Calculated properties

Ag$_4$TiTa$_3$O$_{12}$ (R$\bar{3}$); r2SCAN; maximum atomic magnetic moment μ$_{max}$ 0.17 μB; net magnetization 0.05 T; abs((N_↑ − N_↓)/(N_↑ + N_↓)) at E$_F$ 100 %; energy of the lowest non-ferromagnetic order relative to the ferromagnetic state 2 meV per magnetic atom
LaO$_2$ (Pa$\bar{3}$); PBE; maximum atomic magnetic moment μ$_{max}$ 0.49 μB; net magnetization 0.23 T; energy of the lowest non-ferromagnetic order relative to the ferromagnetic state 5 meV per magnetic atom
Cr$_3$F$_8$ (C2/m); r2SCAN+U; maximum atomic magnetic moment μ$_{max}$ 3.01 μB; net magnetization 0.00 T; energy of the lowest non-ferromagnetic order relative to the ferromagnetic state -3 meV per magnetic atom
thortveitite-type Mn2P2O7 (C2/m); r2SCAN+U; maximum atomic magnetic moment μ$_{max}$ 4.26 μB; net magnetization 0.00 T; energy of the lowest non-ferromagnetic order relative to the ferromagnetic state -2 meV per magnetic atom
Mn$_2$Th$_3$N$_6$ (I4/mmm); r2SCAN; maximum atomic magnetic moment μ$_{max}$ 2.97 μB; net magnetization 0.00 T; energy of the lowest non-ferromagnetic order relative to the ferromagnetic state -205.4 meV per magnetic atom
MgMn$_4$ZnAs$_4$ (I$\bar{4}$2m); r2SCAN+rVV10; maximum atomic magnetic moment μ$_{max}$ 3.95 μB; net magnetization 0.00 T; energy of the lowest non-ferromagnetic order relative to the ferromagnetic state -455.6 meV per magnetic atom
CdNpF6 (P21/m); r2SCAN (remark: the magnetic order is undecided); maximum atomic magnetic moment μ$_{max}$ 2.58 μB; net magnetization 0.00 T; energy of the lowest non-ferromagnetic order relative to the ferromagnetic state 0.0 meV per magnetic atom
Mn$_2$VSe$_3$ (R3m); r2SCAN; maximum atomic magnetic moment μ$_{max}$ 4.38 μB; net magnetization 0.30 T; energy of the lowest non-ferromagnetic order relative to the ferromagnetic state -116 meV per magnetic atom
Co2Ni2H (P-3m1); r2SCAN; maximum atomic magnetic moment μ$_{max}$ 1.71 μB; net magnetization 1.29 T; abs((N_↑ − N_↓)/(N_↑ + N_↓)) at E$_F$ 69 %; energy of the lowest non-ferromagnetic order relative to the ferromagnetic state 15.7 meV per magnetic atom
CeAcF$_6$ (P2$_1$/m); r2SCAN+rVV10 (remark: the magnetic order is undecided); maximum atomic magnetic moment μ$_{max}$ 0.95 μB; net magnetization 0.10 T; energy of the lowest non-ferromagnetic order relative to the ferromagnetic state 0.0 meV per magnetic atom
KLaScOsO$_6$ (P1); r2SCAN; maximum atomic magnetic moment μ$_{max}$ 1.29 μB; net magnetization 0.00 T; energy of the lowest non-ferromagnetic order relative to the ferromagnetic state -71 meV per magnetic atom
ScCo$_3$B$_2$ (P6/mmm); r2SCAN; maximum atomic magnetic moment μ$_{max}$ 0.54 μB; abs((N_↑ − N_↓)/(N_↑ + N_↓)) at E$_F$ 4 %
CeRh$_2$Ge$_2$ (I4/mmm); r2SCAN; maximum atomic magnetic moment μ$_{max}$ 0.94 μB; net magnetization 0.00 T; abs((N_↑ − N_↓)/(N_↑ + N_↓)) at E$_F$ 0.0 %; energy of the lowest non-ferromagnetic order relative to the ferromagnetic state -27 meV per magnetic atom [observed: ordered moment = 2.15 μB (for Ce)]
Mn$_2$NiCu (Fm$\bar{3}$m); r2SCAN; maximum atomic magnetic moment μ$_{max}$ 3.79 μB; net magnetization 1.97 T; abs((N_↑ − N_↓)/(N_↑ + N_↓)) at E$_F$ 38 %; energy of the lowest non-ferromagnetic order relative to the ferromagnetic state 49 meV per magnetic atom
Ni4MnO8 (C2/m); r2SCAN; maximum atomic magnetic moment μ$_{max}$ 2.69 μB; net magnetization 0.63 T; abs((N_↑ − N_↓)/(N_↑ + N_↓)) at E$_F$ 94 %
manganese dioxide (MnO$_2$) (P4$_2$/m); r2SCAN; maximum atomic magnetic moment μ$_{max}$ 2.57 μB; net magnetization 0.00 T; energy of the lowest non-ferromagnetic order relative to the ferromagnetic state -28 meV per magnetic atom [observed: MnO2 (rutile, P42/mnm): ordered moment = 2.34 μB (for Mn, neutron scattering)]
ordered MnBr$_{1.5}$Cl$_{0.5}$ (P$\bar{3}$m1); PBE; maximum atomic magnetic moment μ$_{max}$ 4.32 μB; net magnetization 0.37 T; energy of the lowest non-ferromagnetic order relative to the ferromagnetic state -63 meV per magnetic atom
ordered Zr$_{0.5}$Ti$_{0.5}$Cu (Fm$\bar{3}$m); r2SCAN; maximum atomic magnetic moment μ$_{max}$ 0.92 μB; net magnetization 0.33 T; abs((N_↑ − N_↓)/(N_↑ + N_↓)) at E$_F$ 17 %; energy of the lowest non-ferromagnetic order relative to the ferromagnetic state 50 meV per magnetic atom
TiCoNi2 (Cmcm); r2SCAN; maximum atomic magnetic moment μ$_{max}$ 1.25 μB; net magnetization 0.25 T; abs((N_↑ − N_↓)/(N_↑ + N_↓)) at E$_F$ 69 %; energy of the lowest non-ferromagnetic order relative to the ferromagnetic state 67 meV per magnetic atom
antiperovskite FeNi$_3$N; r2SCAN; maximum atomic magnetic moment μ$_{max}$ 3.36 μB; net magnetization 0.97 T; abs((N_↑ − N_↓)/(N_↑ + N_↓)) at E$_F$ 68 %; energy of the lowest non-ferromagnetic order relative to the ferromagnetic state 6 meV per magnetic atom [observed: (Fe0.25Ni0.75)4N (alloy, γ' perovskite-type, Pm-3m): saturation moment per atom = 0.678 μB (powder, 80 K, vibrating sample magnetometer)]
Cr(IO$_3$)$_3$ (P6$_3$); r2SCAN+rVV10 (remark: the magnetic order is undecided); maximum atomic magnetic moment μ$_{max}$ 2.37 μB; net magnetization 0.19 T; energy of the lowest non-ferromagnetic order relative to the ferromagnetic state 0.0 meV per magnetic atom
MnCu$_2$Zn (Fm$\bar{3}$m); r2SCAN; maximum atomic magnetic moment μ$_{max}$ 3.84 μB; net magnetization 0.90 T; abs((N_↑ − N_↓)/(N_↑ + N_↓)) at E$_F$ 30 %; energy of the lowest non-ferromagnetic order relative to the ferromagnetic state 72 meV per magnetic atom
Cr$_3$Co$_3$GaAs$_2$ (P$\bar{6}$2m); PBE; maximum atomic magnetic moment μ$_{max}$ 2.58 μB; net magnetization 0.00 T; abs((N_↑ − N_↓)/(N_↑ + N_↓)) at E$_F$ 0.0 %; energy of the lowest non-ferromagnetic order relative to the ferromagnetic state -83 meV per magnetic atom
SrLa2FeO5 (I4/mcm); PBE; maximum atomic magnetic moment μ$_{max}$ 3.06 μB; net magnetization 0.34 T; abs((N_↑ − N_↓)/(N_↑ + N_↓)) at E$_F$ 100 %; energy of the lowest non-ferromagnetic order relative to the ferromagnetic state 15 meV per magnetic atom